Calculated properties

## Ga5BAs6 (P3m1)
DFT (PBEsol) results
Voigt–Reuss–Hill shear modulus: 43.70 GPa
Young's modulus E in the Hill approximation: 110.1 GPa
stiffness matrix element C11: 135.6 GPa
stiffness matrix element C12: 48.92 GPa
stiffness matrix element C13: 38.84 GPa
stiffness matrix element C33: 163.0 GPa

## wurtzite mercury selenide
DFT (PBE) results
remark: doubtful
Voigt–Reuss–Hill shear modulus: 12.40 GPa
Young's modulus E in the Hill approximation: 33.88 GPa
stiffness matrix element C11: 59.68 GPa
stiffness matrix element C12: 38.73 GPa
stiffness matrix element C13: 27.94 GPa
stiffness matrix element C33: 71.46 GPa
measured: HgSe (F-43m): shear modulus 14.8 GPa (isotropic average of measured elastic constants)

## HfNb3O8 (C2/m)
PET-OMat-S (machine-learned potential) results
Voigt–Reuss–Hill shear modulus: 82.96 GPa
Young's modulus E in the Hill approximation: 219.9 GPa

## lead titanium manganese oxide Pb2TiMnO6 (P4/mmm)
PET-OMat-S (machine-learned potential) results
Voigt–Reuss–Hill shear modulus: 83.59 GPa
Young's modulus E in the Hill approximation: 212.1 GPa
stiffness matrix element C11: 237.8 GPa
stiffness matrix element C12: 107.5 GPa
stiffness matrix element C13: 104.9 GPa
stiffness matrix element C33: 266.3 GPa